DFT results

| compound | space group | case | experimental value | theory | remark | result |
|---|---|---|---|---|---|---|
| B19 TiPt | Pmma | (100) surface, 9.3 Å film | - | MEAM (force field) | - | surface formation energy 2.51 J m-2 |
| lithium digermanate | Ccc2 | - | - | DFT-LDA | - | volume 12.1 A^3/atom |
| KNaTe | Pnma | (001) surface, 4.7 Å film | - | HSE06@PBE | - | calculated minimum direct band gap 2.496 eV |
| SrIn2P2 | P63/mmc | La substituting for Sr, 1 in 6 | - | PBE+D3(BJ) | doubtful: it includes the strain energy of another functional's geometry | substitution energy 0.54 eV |
| ordered Hg₀.₅Zn₀.₅S | P3m1 | cadmium substitutional on mercury, 1 out of 9 | - | PBE+D3(BJ) | - | calculated largest spacing between adjacent energy levels near the Fermi level 0.579 eV; calculated energy gap between occupied and unoccupied states 0.579 eV |
| (100)-oriented Mo₂TiHfSi₄ surface | C2/m | film 6.3 angstroms in thickness | - | r2SCAN meta-GGA | - | work function 3.93 eV |
| B₃As₂N | Cmc2₁ | - | - | GFN1-xTB (tight binding) | - | electron effective mass 0.34 m₀ |
| Zn₂EuAs₂ | P3̄m1 | - | saturation moment per atom = 1.4 μB (trigonal, single crystal, 2 K, VSM magnetization) | DFT (PBEsol) | - | magnetic moment per atom 1.39 μB per atom |
| (110)-oriented Al₂RuNbTi surface | I4mm | film 4.3 angstroms in thickness | - | DFT-LDA | - | work function 4.11 eV |
| Si2C | C2221 | - | - | DFT (PBE) | - | formation energy from the elements 0.36 eV atom⁻¹ |
| cubic boron phosphide | - | mercury substitutional on boron, 1 out of 27 | - | PBEsol+D3(BJ) | doubtful | cell spin magnetic moment 0.000 μB; largest atomic spin magnetic moment 0.000 μB |
| CrCsS₂ | R3̄m | - | - | r2SCAN meta-GGA | - | magnetic moment per atom 0.75 μB per atom |
| 1T-tin diselenide | P3̄m1 | two-dimensional crystal, number of layers: 2 | - | PBE+rVV10L | - | ionisation energy 5.96 eV |
| SnGe₂C₃ | Cc | boron substitutional on carbon (site 2 of 3), 1 out of 18 | - | DFT (PBEsol) | - | substitution energy 0.68 eV |
| InAlN2 | Pmc21 | - | Al0.5In0.5N (alloy, wurtzite, P63mc): optical gap = 2.56 eV (film, sputtered on sapphire, degenerate n-type 10^20-10^21 cm-3, Burstein-Moss shifted) | PBE0@PBE | - | calculated minimum direct band gap 2.992 eV |
| ordered Hg₀.₅Cd₀.₅Te | P4̄m2 | - | - | PET-OMat-S (machine-learned potential) | - | volume 36.7 A^3/atom |
| In2GaSb3 | I-4m2 | - | - | PBEsol+D3(BJ) | - | calculated band gap 0.00 eV |
| Na₄OBr₂ | I4/mmm | phosphorus substitutional on oxygen, 1 out of 5 | - | DFT-LDA | - | substitution energy 6.09 eV |
| HfSnGe2Si2N8 | Pm | - | - | DFT (PBE) | - | electron effective mass 0.31 m₀ |
| CuAu-ordered InAlAs2 | P-4m2 | neutral Al-on-In antisite, 32-atom cell, from the pure elements | - | MACE-MPA-0 (machine-learned potential) | - | formation enthalpy -0.43 eV |
| Rh₃Hf₃SiGe₂ | P6̄ | - | - | DFT-LDA | doubtful: it includes the strain energy of another functional's geometry | formation energy from the elements -0.96 eV atom⁻¹ |
| ordered Cd₀.₅Zn₀.₅S | P3m1 | neutral cadmium antisite on the zinc site (site 2 of 2), 32-atom supercell, referenced to the pure elements | - | PET-OMat-S (machine-learned potential) | - | formation enthalpy 0.28 eV |
| hexagonal lanthanum oxide | P3̄m1 | neutral oxygen vacancy (6-fold site), calculated in a cell of 30 atoms | undoped La2O3 (P-3m1): band gap = 6.0 eV (indirect, approximate) | r²SCAN0 | - | calculated largest spacing between adjacent energy levels near the Fermi level 3.985 eV; calculated energy gap between occupied and unoccupied states 1.995 eV |
| HfNbSe4 | - | sheet | - | DFT (PBE) | - | work function 5.00 eV |
| (110)-oriented rock-salt sodium chloride surface | - | film 4.0 angstroms in thickness | NaCl (Fm-3m): surface energy = 0.3 J/m² (single crystal) | PET-MAD-S 1.6 (machine-learned potential) | - | surface formation energy 0.35 J m-2 |
| TiHf₃CN₃ | P4mm | niobium substitutional on hafnium (next to 4 C and 2 N), Nb doping level: 16.7% | - | DFT (PBE) | - | density of states within about 0.4 eV of the Fermi energy 0.343 states/eV per atom |
| Y2O2Se | P-3m1 | (11-20) surface, 7.7 Å film | - | DFT-LDA | - | ionisation energy 4.63 eV |
| Mg4SnSi3N8 | C2 | neutral Mg-on-Si antisite (site 2 of 2), 32-atom cell, from the pure elements | - | DFT (PBE) | - | formation enthalpy 4.92 eV |
| Sc2Ge2S5 | - | sheet | - | WC | - | ionisation energy 6.20 eV |
| TaScC₂ | R3̄m | neutral scandium vacancy, 28-atom supercell, referenced to the pure elements | - | DFT (PBEsol) | - | formation enthalpy 8.10 eV |
| AuHO2 | Pmn21 | sheet, 2 layers | - | rVV10 | - | ionisation energy 6.68 eV |
| CaCl2-type titanium dioxide | - | hydrogen substitutional on oxygen, 6.25% H doping, -1.5% biaxial strain in the (100) plane | - | DFT (PBE) | - | lattice constant a 4.574 Å; cell parameter along the b axis 4.752 Å; c 2.919 Å; ⟨d⟩ from the doped site to its 3 NNs 2.116 Å; change in cell volume per atom 0.484 % |